[DFT-r2SCAN] Ce₃Ru₄Sn₁₃ (Pm-3n, cubic): volume = 23.3 A^3/atom
[r2SCAN+rVV10] Rb₂Mn₂US₆ (C2/m, monoclinic): volume = 25.6 A^3/atom
[DFT-r2SCAN] Hf₂FeP₂ (P6₃/mmc, hexagonal): volume = 15.6 A^3/atom
[DFT-r2SCAN] YSc₂Mg₈ (C2/m, monoclinic): volume = 23.8 A^3/atom
[r2SCAN+rVV10] CsRbAuAs (Ama2): volume = 33.8 A^3/atom
[r2SCAN+rVV10] NaInSnCl4 (P21/m): volume = 30.5 A^3/atom
[r2SCAN+rVV10] PmY₂In₃Te₆ (C2/m, monoclinic): volume = 33.7 A^3/atom
[r2SCAN+rVV10] C4H4N2 (P21/c): volume = 9.5 A^3/atom [observed: volume = 10.59 Å³/atom (305 K, diffraction)]
[r2SCAN+U] Pr₄V₅Si₄O₂₂ (P-1, triclinic): volume = 11.8 A^3/atom
[DFT-r2SCAN] Ta₅Ru₃ (Cmmm, orthorhombic): volume = 16.1 A^3/atom
[r2SCAN+rVV10] KCuGa₂Cl₈ (P-3, trigonal): volume = 24.4 A^3/atom
[DFT-r2SCAN] CuZnS₂ (P-4m2, tetragonal): volume = 18.4 A^3/atom